Calculated properties

Formula	Symmetry	Method	Remark	E_form [eV/atom]	lab value
Ba3SrLi3AgAs4	Cm, No. 8	r²SCAN	-	-1.13	-
Sc2GeC	R3m, No. 160	RPA@r2SCAN	-	-0.68	-
ZrNi3B	Pm-3m, No. 221	HSE06	-	-0.29	-
Ru5Ge	P-3m1, No. 164	LDA	-	0.24	-
Rb2ZrClI3Br2	Cm	LDA	-	-1.85	-
Ba2Al3Si	P-6m2, No. 187	r2SCAN+SOC	-	-0.35	-
RhPt5	Cmmm, No. 65	TPSS	doubtful: it includes the strain energy of another functional's geometry	0.00	-
WHfVO6	P312, No. 149	rMS-RPBEl	not the ground state	-2.35	-
CaZnSiTe4	I-4, No. 82	r²SCAN	-	-0.66	-
TiNb2RuN4	Pmm2	PET-OMAD-S (machine-learned potential)	-	-0.99	-
PbSn2S2Se	Cmc2_1, No. 36	PBEsol	-	-0.48	-
NaCl-type ScP	-	LDA	-	-1.60	formation enthalpy -343 kJ/mol (298 K, Knudsen effusion at 1767-2209 K)
CaIr2O6	P-31m, No. 162	HSE06	doubtful	-1.19	-
AgCd2GaS4	I-42m, No. 121	PBEsol	-	-0.57	-
BaRuNiO6	P312, No. 149	SCAN+rVV10	-	-1.57	-
ScZr2N3	P-3m1	PET-OMat-S (machine-learned potential)	-	-1.90	-